{"compound": "β-Ge3N4", "system": "+2.25% uniaxial strain along [1-100]", "method": "DFT (PBE)", "total energy per atom referenced to zero strain [meV/atom]": 3.837, "uniaxial normal stress (compression negative) [GPa]": 4.250}
{"compound": "zinc-blende GaSb", "space_group": "F-43m", "system": "+1.5% biaxial strain in the (110) plane", "method": "revPBE+D3(BJ)", "frequency of the lowest Γ-point optical mode (negative values denote imaginary frequencies) [cm^-1]": 221.6}
{"compound": "NbW2Mo3S6Se6", "space_group": "P-62m, #189", "system": "+3% uniaxial strain along [0001]", "method": "rev-vdW-DF2", "total energy per atom referenced to zero strain [meV/atom]": 2.020, "uniaxial normal stress (compression negative) [GPa]": 1.242}
{"compound": "RuPtAg2Al8", "space_group": "C2, #5", "method": "DFT (PBE)", "density of states within about 0.4 eV of the Fermi energy [states/eV per atom]": 0.456}
{"compound": "GeSnS2", "space_group": "P4mm", "method": "DFT-LDA", "V/N [Å^3/atom]": 21.4}
{"compound": "WC-type TaN", "observed": "bulk modulus = 351 GPa (powder, in situ high-pressure X-ray diffraction)", "method": "PET-OMat-S (machine-learned potential)", "compression modulus [GPa]": 341}
{"compound": "Mo4S5Se3", "space_group": "P3m1, #156", "system": "+1% biaxial strain in the (0001) plane", "method": "r²SCAN+D3(BJ)", "remark": "without LO-TO splitting", "top zone-centre optical mode [cm^-1]": 461}
{"compound": "AgAu4In", "space_group": "P-6m2, #187", "method": "WC", "density of states within about 0.2 eV of the Fermi energy [states/eV per atom]": 0.282}
{"compound": "TaW3O8", "space_group": "Pmmm", "system": "-2.25% biaxial strain in the (100) plane", "method": "DFT (PBEsol)", "density of states within about 0.4 eV of the Fermi energy [states/eV per atom]": 0.408, "total energy per atom referenced to zero strain [meV/atom]": 22.25, "average in-plane stress (tensile positive) [GPa]": -13.70}
{"compound": "BaAl2HfO6", "space_group": "P4/mmm, #123", "method": "r2SCAN meta-GGA", "electron effective mass [m0]": 0.58}
{"compound": "SnGe2N4", "space_group": "Imma, #74", "system": "+1% biaxial strain in the (001) plane", "method": "DFT (PBEsol)", "lattice parameter along the a axis [angstrom]": 6.070, "b lattice parameter [angstrom]": 6.111, "lattice parameter c [angstrom]": 8.433, "mass per unit volume [g/cm³]": 6.795, "mean NN distance [angstrom]": 1.967, "shortest N–X distance (X in the first shell) [angstrom]": 1.897}
{"compound": "Zr3O", "space_group": "R-3c, #167", "system": "+1.5% uniaxial strain along [0001]", "observed": "unstrained Zr3O (R-3c): volume = 17.83 Å³/atom (diffraction)", "method": "DFT (PBE)", "V/N [Å^3/atom]": 18.2}
{"compound": "AuAgCu2", "space_group": "P4/mmm, #123", "method": "revPBE", "density of states within about 0.2 eV of the Fermi energy [states/eV per atom]": 0.261}
{"compound": "TiWCP", "space_group": "P-6m2, #187", "method": "DFT (PBE)", "E_form [eV per atom]": -0.65}
{"compound": "PbHgSSe", "space_group": "P4/mmm", "system": "on the lattice of PbCdSSe", "method": "WC", "density of states within about 0.2 eV of the Fermi energy [states/eV per atom]": 0.256, "Fermi-surface average of v_F [10⁵ m/s]": 6.639}
{"compound": "SiMo4Ge7", "space_group": "Pm, #6", "system": "+0.5% biaxial strain in the (001) plane", "method": "DFT (PBEsol)", "first-shell Si bond distance (max.) [angstrom]": 2.665, "strain perpendicular to the (001) plane [%]": -0.258}